Simulation summary

When NiIn2GeO6 in P21/c is calculated with r2SCAN+U, the largest atomic magnetic moment is 1.70 μ_B, the magnetization is 0.00 T and the lowest energy among non-FM spin configurations, referenced to FM is -2 meV per magnetic atom.
When FeVMoO7 (P-1) is measured, the ordered moment is 4 μB (for Fe, at 4 K, by neutron diffraction). We ran r2SCANh on FeVMoO7 in P-1 and found that its largest atomic magnetic moment is 4.00 μ_B, its magnetization is 0.00 T and its lowest energy among non-FM spin configurations, referenced to FM is -5 meV per magnetic atom.
When the Ti-Zn-Bi compound Ti4ZnBi2 in I4/mcm is calculated with r²SCAN, the largest atomic magnetic moment is 0.93 μ_B, the magnetization is 0.41 T, the unsigned degree of spin polarisation at E_F is 25 % and the lowest energy among non-FM spin configurations, referenced to FM is 13 meV per magnetic atom.
When Dy3MgIn in Cmcm is calculated with r²SCAN (remark: 4f moments left out; the magnetic order is undecided), the largest atomic magnetic moment is 0.29 μ_B, the magnetization is 0.00 T, the unsigned degree of spin polarisation at E_F is 0.00 % and the lowest energy among non-FM spin configurations, referenced to FM is -3 meV per magnetic atom.
We ran r²SCAN on Fe4Co5 in I4/mmm and found that its largest atomic magnetic moment is 2.95 μ_B, its magnetization is 2.37 T, its unsigned degree of spin polarisation at E_F is 58 % and its lowest energy among non-FM spin configurations, referenced to FM is 223 meV per magnetic atom.
We ran r²SCAN on Zr6NiGa2 in P-62m and found that its largest atomic magnetic moment is 0.06 μ_B, its magnetization is 0.06 T and its unsigned degree of spin polarisation at E_F is 22 %.
We ran r²SCAN on Zr6GaC4 (zirconium gallium carbide) in Cmcm (remark: the magnetic order is undecided) and found that its largest atomic magnetic moment is 0.05 μ_B, its magnetization is 0.02 T and its unsigned degree of spin polarisation at E_F is 0.00 %.
We ran r2SCAN+U on Ca2MnTiO6 (calcium manganese titanium oxide) in P21/c and found that its largest atomic magnetic moment is 2.55 μ_B, its magnetization is 0.00 T and its lowest energy among non-FM spin configurations, referenced to FM is -8 meV per magnetic atom.
When Ba2N2Br in C2/c is calculated with r²SCAN (remark: the magnetic order is undecided), the largest atomic magnetic moment is 0.03 μ_B, the magnetization is 0.02 T and the unsigned degree of spin polarisation at E_F is 48 %.
When Mn3O2F4 in P42/mnm is calculated with r²SCAN, the largest atomic magnetic moment is 4.18 μ_B, the magnetization is 0.00 T and the lowest energy among non-FM spin configurations, referenced to FM is -40 meV per magnetic atom.
We ran r²SCAN on W2FeB2 (tungsten iron boride) in Immm (remark: the magnetic order is undecided) and found that its largest atomic magnetic moment is 1.61 μ_B, its magnetization is 0.00 T, its unsigned degree of spin polarisation at E_F is 0.00 % and its lowest energy among non-FM spin configurations, referenced to FM is -2 meV per magnetic atom.
When Mn3Co2RuAs3 (manganese cobalt ruthenium arsenide) in Amm2 is calculated with r²SCAN, the largest atomic magnetic moment is 3.76 μ_B, the magnetization is 1.19 T, the unsigned degree of spin polarisation at E_F is 13 % and the lowest energy among non-FM spin configurations, referenced to FM is 8 meV per magnetic atom.